DFT results

rhombohedral antimony arsenide (SbAs) in R3m, no. 160 was studied in rVV10, where its unit-cell edge length a equals 4.141 Å and its c-axis length equals 11.322 Å. In the lab, it shows a = 4.066, c = 10.889 Å (single crystal, 295 K, single-crystal X-ray diffraction).
orthorhombic calcium zirconium trioxide in Pnma, no. 62 was studied in LDA, where its C33 equals 277 GPa, its C44 equals 82.8 GPa and its C66 equals 96.8 GPa.
cubic Laves phase HoRh2 was studied in BEEF-vdW, with its ensemble's spread, where its ΔE_f equals -0.76 eV/atom.
Within r2SCAN, rhombohedral lithium orthomolybdate (Li2MoO4) in R-3, no. 148 is found to have a longitudinal acoustic velocity (v_L) of 4.82 km s⁻¹, a transverse sound velocity of 2.44 km s⁻¹ and a Debye temperature (Θ_D) of 338 K.
burnt lime (CaO) was studied in LAK, where its ΔE_f equals -3.21 eV/atom. Experiment gives CaO (Fm-3m) a formation enthalpy of -151.9 kcal/mol, or -3.294 eV/atom (cubic).
Within r²SCAN+D4, rhombohedral lithium nitrate (LiNO3) in R-3c, no. 167 is found to have a unit-cell edge length a of 4.658 Å and a c-axis length of 14.865 Å. Experimentally, LiNO3 (R-3c) has a = 4.692, c = 15.206 Å (calcite type (NaNO3 structure), hexagonal cell, 293 K).
NaCl-type ytterbium(II) sulfide was studied in HSE06+D3, where its theoretical E_gap equals 0.73 eV. In experiments on it, the band gap is 1.3 eV.
Within r²SCAN, at 300 K with vibrations, fluorite thorium(IV) oxide is found to have a V/N of 14.8 Å³/atom. In the lab, it shows a volume of 14.57 Å³/atom (diffraction).
indium monoarsenide (InAs) was studied in HSEsol, where its isotropic shear modulus equals 31.3 GPa, its isotropic Young's modulus equals 80.6 GPa, its Poisson's ratio of a randomly oriented polycrystal equals 0.288, its C11 equals 91.0 GPa, its C12 equals 49.3 GPa and its C13 equals 49.3 GPa. In experiments on it, the shear modulus is 29.5 GPa (isotropic average of measured elastic constants), the Young's modulus is 76 GPa (polycrystal), the Poisson's ratio is 0.28 (polycrystal), the C11 is 83.3 GPa (cubic, 298 K) and the C12 is 45 GPa (zincblende, 298 K).
elemental silicon (Si) was studied in r²SCANh, where its theoretical E_gap equals 1.19 eV. In experiments on it, the band gap is 1.12 eV (diamond cubic, 300 K, absorptance spectroscopy with Tauc analysis).
cubic GaSe8V4 was studied in vdW-DF-cx, where its ΔE_f equals -0.75 eV/atom.
trigonal Cd2Sb2Sr in P-3m1, no. 164 was studied in r2SCAN, where its energy of cohesion equals 2.45 eV/atom.
Within PBE0, hexagonal Al5Co2 in P63/mmc, no. 194 is found to have a V/N of 13.4 Å³/atom. As measured, Al5Co2 (P63/mmc) has a volume of 13.67 Å³/atom (diffraction).
Within HSEsol, tetragonal Mn3O8Ta2 in I41/a, no. 88 is found to have a theoretical E_gap of 3.72 eV.
orthorhombic KO10V4 in Cmcm, no. 63 was studied in revPBE+D3, where its ΔE_f equals -2.20 eV/atom.
Within LDA, elemental rhodium (Rh) is found to have a unit-cell edge length a of 3.754 Å. In the lab, it shows a = 3.8 Å (fcc, 298 K).
tetragonal Ba2NbO6Tb in I4/m, no. 87 was studied in PBE0, where its unit-cell edge length a equals 5.961 Å and its c-axis length equals 8.497 Å. Experiment gives Ba2NbO6Tb (I4/m) a = 5.984, c = 8.482 Å (diffraction).
diamond (carbon) was studied in r²SCAN+D3, where its high-frequency relative permittivity equals 5.77. Experimentally, it has an electronic permittivity of 5.7.
orthorhombic strontium gallium sulfide (SrGa2S4) in Fddd, no. 70 was studied in r2SCAN, where its unit-cell edge length a equals 12.261 Å, its b-axis lattice constant equals 20.604 Å and its c-axis length equals 21.026 Å. In experiments on it, a = 12.222, b = 20.501, c = 20.843 Å (orthorhombic layered, single crystal, 293 K, Fddd setting, single-crystal XRD, on the paper's own axes).
hexagonal rhenium tetraboride (ReB4) in P63/mmc, no. 194 was studied in r2SCAN, where its isotropic shear modulus equals 241 GPa, its isotropic Young's modulus equals 579 GPa, its Poisson's ratio of a randomly oriented polycrystal equals 0.200, its C11 equals 600 GPa, its C12 equals 123 GPa and its C13 equals 120 GPa.
trigonal Cd2EuP2 in P-3m1, no. 164 was studied in PBEsol, where its spin contribution to the Eu magnetic moment equals 6.73 μ_B.
Within G₀W₀@r²SCAN, plus r²SCAN's shift by spin-orbit coupling, rock salt strontium monotelluride in Fm-3m, no. 225 (cell and ions relaxed in r2SCAN+rVV10) is found to have a theoretical E_gap of 3.03 eV. Experimentally, it has a smallest direct gap of 3.6 eV (optical spectroscopy).
alpha-zirconium in P63/mmc, no. 194 was studied in PBE0, where its isotropic shear modulus equals 56.4 GPa, its isotropic Young's modulus equals 142 GPa, its Poisson's ratio of a randomly oriented polycrystal equals 0.263, its C11 equals 176 GPa, its C12 equals 62.7 GPa and its C13 equals 61.3 GPa. Experiment gives Zr (P63/mmc) a shear modulus of 35 GPa (hcp), a Young's modulus of 92 GPa (polycrystal, 298 K, iodide crystal-bar Zr, static), a Poisson's ratio of 0.33 (hcp, polycrystal, 97.6% purity, textured), a C11 of 143 GPa (hcp, single crystal), a C12 of 72.8 GPa (hcp, single crystal, 298 K) and a C13 of 65.3 GPa (single crystal, 298 K).
full-Heusler GeLiPd2 was studied in vdW-DF-cx, where its ΔE_f equals -0.60 eV/atom.